- ordered CoPTe$_{0.625}$Se$_{0.375}$ [P1]: HSE06 elastic Debye temperature θ$_{D}$ 510.6 K
- alpha-V2O5 [Pmmn], H substituting for O (1-fold site), 5% H: HSE06 (remark: doubtful) computed widest DOS gap near the Fermi level E$_{F}$ 2.021 eV; vs observed: undoped V2O5 (orthorhombic Pmmn): optical gap = 2.11 eV (powder, 300 K, UV-vis diffuse reflectance)
- CaMg2AsSb [P3m1], neutral Mg vacancy (4-fold site), 45-atom cell, from the pure elements: optB88-vdW (remark: doubtful: it includes the strain energy of another functional's geometry) ΔE$_{f}$ 2.27 eV
- Sc$_{4}$FeTe(001) slab [C2/c], t$_{film}$ = 10.1 Å: HISS computed energy band gap 0.00 eV
- LiAgAlGaS$_{4}$ [I-4]: HSE06 bulk modulus 56 GPa
- Cs2NiP2S6 [P21/c], Rb substituting for Cs, 1 in 8: HSE06 computed widest DOS gap near the Fermi level E$_{F}$ 3.005 eV, computed ε(lowest unoccupied) − ε(highest occupied) 3.005 eV, M$_{tot}$ per cell 8 Bohr magnetons, highest spin magnetic moment among all atomic sites 1.585 Bohr magnetons
- Ba$_{2}$FeNbO$_{6}$ [Fm-3m]: CAM-B3LYP (remark: not the ground state) computed widest DOS gap near the Fermi level E$_{F}$ 5.712 eV, computed ε(lowest unoccupied) − ε(highest occupied) 5.712 eV, highest spin magnetic moment among all atomic sites 4.220 Bohr magnetons
- H$_{2}$PbAlO$_{2}$F$_{3}$ [P-1]: MS0 computed widest DOS gap near the Fermi level E$_{F}$ 4.836 eV, computed ε(lowest unoccupied) − ε(highest occupied) 4.836 eV
- LaYAlGa [I-4m2]: HSEsol (remark: doubtful: it includes the strain energy of another functional's geometry) alloy formation enthalpy from the Fm-3m parent compounds LaYAl$_{2}$ and LaYGa$_{2}$ 9.082 meV/atom
- Zr$_{4}$GeC$_{2}$As, (11-20) film, approximately 8 Å thick, with Ti on the outermost Zr sites: HSE06 (remark: doubtful) work function φ 3.93 eV
- ordered Hg$_{0.75}$Zn$_{0.25}$Te(11-20) slab [R3m], t$_{film}$ = 6.8 Å: r²SCAN computed energy band gap 1.21 eV
- Rb$_{2}$TeO$_{4}$ [I4/mmm], N atom occupying an O lattice site (N$_{O}$) (next to 2 Te), 1 of 20 replaced: DSH computed widest DOS gap near the Fermi level E$_{F}$ 4.090 eV, computed ε(lowest unoccupied) − ε(highest occupied) 4.090 eV, M$_{tot}$ per cell 1 Bohr magnetons, highest spin magnetic moment among all atomic sites 0.778 Bohr magnetons
- MoReS$_{4}$ [Pm], sheet, 2-layer-thick film: r2SCAN+D3(BJ) EA 4.52 eV
- Y$_{3}$Cu$_{2}$Zn$_{4}$ [C2/m]: HSE06 computed energy band gap 0.00 eV
- La2RuPd [Fm-3m], (110) surface, 7.5 Å film: mBEEF (remark: doubtful: it includes the strain energy of another functional's geometry) E$_{surf}$ 0.88 J/m^2
- MgBi$_{2}$O$_{6}$ [P4$_{2}$/mnm], Co atom occupying a Mg lattice site (Co$_{Mg}$), 1 of 4 replaced: WC (remark: doubtful: the moment doesn't fit the electron count, so bands are partly filled on this k-mesh) M$_{tot}$ per cell 3.459 Bohr magnetons, highest spin magnetic moment among all atomic sites 2.633 Bohr magnetons